DFT results

When the (001) surface plane of GeSiO4 in P21/c (7.1 Å thick film) is calculated with HSE06@PBE, the ionization potential is 8.5 eV.
When the (100) surface plane of MgHg2Te3 in I-4m2 (6.9 Å thick film) is calculated with PBEsol, the ionization potential is 5.1 eV.
When the (001) surface plane of monoclinic dilithium carbonate (8.7 Å thick film) is calculated with PBEsol, the ionization potential is 5.9 eV.
When the (11-20) surface plane of InGaNSb in P3m1 (5.8 Å thick film) is calculated with r2SCAN, the ionization potential is 4.8 eV.
We ran HSE06@PBE on the (110) surface plane of calcium fluoride hydride in F-43m (7.7 Å thick film) and found that its ionization potential is 5.8 eV.
When the (11-20) surface of Al2AsSb in R3m (10.6 Å film) is calculated with LAK, the ionization potential is 5.2 eV.
We ran PBE on the (100) surface of In2AlAs3 in I-4m2 (6.4 Å film) and found that its ionization potential is 5.0 eV.
We ran HSE06@PBE on the (110) surface of SnSiGe2 in I-42d (8.4 Å film, hydrogen-capped) and found that its ionization potential is 4.8 eV.
When the (11-20) surface plane of LaY4N5 in R-3m (3.5 Å thick film) is calculated with HSE06+D3(BJ)-ATM, the ionization potential is 3.0 eV.
When a two-dimensional (2D) nanosheet of rhombohedral tungsten(IV) sulfide (3 monolayers) is calculated with PBE+D3(BJ) (remark: doubtful), the ionization potential is 5.0 eV. In the lab, WS2 (R3m) shows an ionisation energy of 5.74 eV (film, 1 layer).
We ran HSE06@PBE on the (110) surface plane of In2PAs in I-42d (8.5 Å thick film) and found that its ionization potential is 5.4 eV.
We ran r2SCAN+rVV10 on the (100) surface of ZrO2 in P42/nmc (7.2 Å film) (remark: doubtful: the cells may differ in a second way, such as a distortion that only some of them made, so their differences needn't come from the stated change) and found that its ionization potential is 6.3 eV.